Crystal, Space group, Method, Remark, Result, observed
Au2Ga2SSe3, P3m1, PBE+D3(BJ), -, electronic density of states near the Fermi level (within about 0.2 eV) 0.343 states/eV per atom, -
MoWSe₃Te, "P3m1, #156", HSE06@PBE, -, computed minimum direct energy gap 1.600 eV, -
CdI2-type hafnium(IV) sulfide, -, PBE+D3(BJ), without LO-TO splitting, top zone-centre optical mode 333 1/cm, "highest zone-centre phonon 337.4 cm⁻¹ (1T, single crystal, 300 K, Raman scattering)"
ordered Ta₀.₅Nb₀.₅Bi, "Imm2, #44", PET-MAD-S 1.6+D3(BJ) (machine-learned potential), -, lowest optical-branch frequency at the BZ center (negative for an imaginary mode) 92.92 1/cm, -